Simulation summary

## CaAl2As2 (space group R-3m)
PET-OMat-S (machine-learned potential) results
formation energy: -0.7 eV/atom

## anatase TiO2 (space group I41/amd), +1.12% shear strain between [001] and [100]
DFT-PBEsol results
theoretical smallest direct gap: 2.480 eV
experimental value: unstrained TiO2 (anatase, I41/amd): smallest direct gap = 3.98 eV (experiment quoted from earlier work)

## CaSnS₃ (space group Cmcm)
DFT-r2SCAN results
density: 3.904 g/cm³
mean distance to the nearest neighbour: 2.607 Å
lattice constant a: 3.750 Å
lattice constant b: 12.37 Å
lattice constant c: 9.350 Å
mean distance from the Ca site to its 8 nearest neighbours: 2.971 Å

## In₂AlP₃ (space group Imm2)
DFT-r2SCAN results
theoretical smallest direct gap: 1.815 eV